First-principles data

- Ba₂BiSbO₆ [Cm]: BLYP (remark: doubtful: it includes the strain energy of another functional's geometry) formation enthalpy -1.9 eV/atom
- In₅P₂As₂Sb [C2]: GFN1-xTB (tight binding) incompressibility 56 GPa
- Zr₄GeC₂Se [P6̄m2]: HSE06 calculated band gap 0.0 eV
- GaAl3N4 [P-43m]: PBEsol (remark: doubtful) direction-averaged hole mass mh (harmonic mean) 0.628 m_e
- Ti₇In₄ [R3̄m], uniaxially strained by +1% along [0001]: PBEsol lattice constant a 5.630 angstrom, c 22.47 angstrom, density ρ 6.414 g/cm³, average nearest-neighbour interatomic distance 2.788 angstrom, minimum first-shell distance around Ti 2.697 angstrom, longest Ti bond length in the first coordination shell 3.050 angstrom
- Ag₂NiAl₄ [R3̄m]: PBEsol elastic stiffness coefficient c33 195.8 GPa, elastic stiffness coefficient c44 34.21 GPa, Hill-averaged Poisson ratio 0.361, isotropic aggregate VP 5.268 km s⁻¹, polycrystalline shear wave velocity 2.455 km s⁻¹, θD from elastic constants 328.8 K
- Ti5C6 [Cmmm], on the lattice of Ti5B6: PBEsol D(E) averaged from about 0.4 eV below to about 0.4 eV above EF 0.386 states/eV per atom
- Sn₂Si₄C₃Ge₃ [Pmm2], +2% biaxial strain parallel to (010), zero out-of-plane strain: BEEF-vdW D(E) averaged from about 0.4 eV below to about 0.4 eV above EF 0.032 states/eV per atom
- Mn₄FePd₃ [Pmmm]: SevenNet-l3i5 (machine-learned potential) formation enthalpy -0.1 eV/atom
- SnGe₂S₄Te₂ [Cm], lattice fixed to that of Ti₂SnS₄Te₂: r2SCAN+rVV10 calculated band gap 0.0 eV
- C₅H₅ClIAs [P2₁/m]: r2SCAN+D3(BJ) (remark: doubtful) direction-averaged hole mass mh (harmonic mean) 3.006 m_e
- MnIrCoSn [F4̄3m]: optB88-vdW magnetic moment 1.3 Bohr magnetons per atom
- Hf₃SSe₃Te₂ [Cm], (100) in-plane biaxial strain of -0.8%: MGGAC calculated minimum direct energy gap 0.549 eV
- B-Ta₂O₅: GLLB-SC calculated minimum direct energy gap 5.806 eV [measured: Ta2O5 (Amm2): band gap 4.0 eV (powder, diffuse reflectance)]
- InGa₂Al₂P₅ [I4̄m2], (001) in-plane biaxial strain of -1.5%: GFN1-xTB (tight binding) average volume per atom 22 Å³/atom
- Mo₂Cu₃ [P4/nmm], lattice fixed to that of Ta₂Cu₃: PBEsol D(E) averaged from about 0.2 eV below to about 0.2 eV above EF 0.672 states/eV per atom
- Pt₃Ag₅ [Cmmm], strained +6.75% in shear between [100] and [010]: TM D(E) averaged from about 0.2 eV below to about 0.2 eV above EF 0.462 states/eV per atom
- Sc3Ir2Hg3 [P-62m], on the lattice of Sc3Ir2Ag3: MACE-MPA-0 (machine-learned potential) incompressibility 116 GPa
- Y₃PdNiCuSi₃ [P6̄]: HISS calculated band gap 0.0 eV
- Hf3PtCu2Zn3 [P-62m]: optB88-vdW D(E) averaged from about 0.2 eV below to about 0.2 eV above EF 0.817 states/eV per atom
- CaFe₂B₂ [I4/mmm]: SOGGA11 (remark: doubtful: it includes the strain energy of another functional's geometry) formation enthalpy -0.3 eV/atom
- LuSc₃In₂F₁₄ [Imm2]: HSE06+BSE power reflection coefficient at 589 nm 8.020 %, index of refraction n for 589 nm light 1.790
- Cs₂NiBrCl₅ [I4mm], (001) in-plane biaxial strain of +2.4%: PBEsol (remark: doubtful) direction-averaged hole mass mh (harmonic mean) 1.550 m_e
- BaSrCu₃O₅ [C2/m], ordered C2/m structure with 80% unlike-atom pairs: PBEsol D(E) averaged from about 0.4 eV below to about 0.4 eV above EF 0.278 states/eV per atom, energy per atom referenced to the Amm2 atomic arrangement -2.681 meV/atom